When a free-standing 2D crystal of 3R-NbS2 (2-layer) is calculated with optB88-vdW, the work function is 6.3 eV.

When the (110) surface of LaB6 [Pm-3m] (5.8 Å film) is calculated with GGA-PBEsol, the work function is 5.0 eV. Measurements on the (110) surface of LaB6 (Pm-3m) find a work function of 2.65 eV (single crystal, (110) face, 300 K, field-emission retarding potential).

When the Ti2CN(010) surface [Cmmm, no. 65] (film 4.2 angstroms in thickness) is calculated with GGA-PBEsol (remark: doubtful), the work function is 3.3 eV.

When the MnFeGe4(100) surface [I422, no. 97] (film 5.9 angstroms in thickness) is calculated with GGA-PBE, the work function is 4.2 eV.